Simulation summary

| compound | space group | method | remark | volume [Å³ per atom] | lab value |
|---|---|---|---|---|---|
| Cd4HgSTe4 | Imm2, #44 | LDA | - | 31.6 | - |
| Be2TeSe | P-4m2 | PBE+D3(BJ)+SOC | - | 19.0 | - |
| nickel(II) selenide | P4/nmm, #129 | PBE+D3(BJ) | - | 16.7 | NiSe (P63/mmc): volume 15.55 Å³/atom (diffraction) |
| beta-tin Si | I41/amd | PBE | - | 15.4 | Si (Fd-3m): volume 20.02 Å³/atom (298 K, diffraction) |
| bronze-phase titania | - | rigid-ion Morse (force field) | doubtful: it relaxed to a cell whose proportions differ from the given one's by over 8% | 12.3 | TiO2 (P42/mnm): volume 10.39 Å³/atom (300 K, diffraction) |
| Sn3Si4Ge | Cm, #8 | r²SCAN | - | 25.6 | - |
| Cd3ZnSe2Te2 | Cmm2, #35 | r²SCAN | - | 30.2 | - |
| Cu3Al4 | C2/m, #12 | PET-MAD-S 1.6 (machine-learned potential) | - | 13.6 | - |
| CuPd5P2As2 | Fmm2, #42 | PET-OMAD-S (machine-learned potential) | - | 17.4 | - |
| Ca2As | I4/mmm, #139 | SevenNet-l3i5+D3(BJ) (machine-learned potential) | - | 26.4 | - |
| MgRuO3 | R3c | r²SCAN | - | 10.3 | - |
| In4Ga2P3As3 | Cm | PET-OMat-S+D3(BJ) (machine-learned potential) | - | 25.2 | - |